Calculated properties

1. Sn4Ti2SrBaO12 [I4mm, tetragonal], (001)-plane biaxial strain: -1%: evGW0@r²SCAN calculated E_gap 3.19 eV
2. NiMn5 [Amm2, orthorhombic]: DFT (LDA) DOS within ~0.2 eV of EF 1.297 states/eV per atom
3. YGe3 [Cmcm, orthorhombic], at 2 GPa: DFT-r2SCAN incompressibility 89 GPa
4. NbZrGe2 [P-6m2, hexagonal], at 5 GPa: DFT-PBEsol mean atomic volume 18.1 Å3/atom
5. Co2FeB [Pnma, orthorhombic], (100)-plane biaxial strain: -0.5%: DFT-PBEsol mean atomic volume 9.1 Å3/atom
6. AlRhU [P-62m, hexagonal], +0.75% uniaxial strain parallel to [0001]: HISS DOS within ~0.2 eV of EF 0.432 states/eV per atom, spin polarisation of the electronic states near the Fermi level 9.56 %, largest on-site spin moment 1.981 μ_B [experiment: unstrained AlRhU (ZrNiAl type, P-62m): ordered moment 0.94 μB (for U, polarized neutron diffraction)]
7. CoFe6Ge [P4/mmm, tetragonal]: DFT-PBEsol a 3.975 Å, unit cell dimension c 5.717 Å, ρ_calc 8.578 g cm⁻³, mean nearest-neighbor separation 2.437 Å
8. BiScSeTe2 [R-3m, rhombohedral]: mBEEF (remark: doubtful: it includes the strain energy of another functional's geometry) E_f -0.83 eV atom⁻¹
9. calcium dicarbide-II [C2/c, monoclinic]: PET-MAD-S 1.6 (machine-learned potential) mean atomic volume 16.4 Å3/atom [experiment: CaC2 (P-1): volume 16.32 Å³/atom (diffraction)]
10. CdCaSr4 [P4/mmm, tetragonal]: DFT-r2SCAN DOS within ~0.2 eV of EF 1.168 states/eV per atom, G_VRH 7.84 GPa, Young's modulus (Voigt–Reuss–Hill average) 20.17 GPa, single-crystal elastic constant C11 27.47 GPa, single-crystal elastic constant C12 7.45 GPa, single-crystal elastic constant C13 12.94 GPa
11. Mg7PbS6Se2 [P3m1, trigonal]: PBEsol+D3(BJ) (remark: doubtful) hole effective mass mh* harmonically averaged over directions 0.756 m_e
12. CrNbSe5 [P21/m, monoclinic]: rMGGAC DOS within ~0.4 eV of EF 0.214 states/eV per atom, spin polarisation of the electronic states near the Fermi level 35.09 %, largest on-site spin moment 3.050 μ_B
13. Pt2CuZn [Cmmm]: DFT-PBEsol aggregate compressional wave velocity VP 4.410 km/s, polycrystalline transverse sound velocity 2.099 km/s, elastic Debye temperature θD 294.6 K
14. InAlAgLiS4 [I-4, tetragonal], [001]–[100] shear strain: +0.75%: DFT-HSE06 (remark: doubtful) hole effective mass mh* harmonically averaged over directions 1.482 m_e
15. C2N2O6S2 [C2/c, monoclinic], at 1.5 GPa: rVV10 lowest zone-centre optic mode frequency (negative when imaginary) 60.84 cm^-1
16. OsGa2 [Fddd]: DFT-PBEsol mean atomic volume 14.1 Å3/atom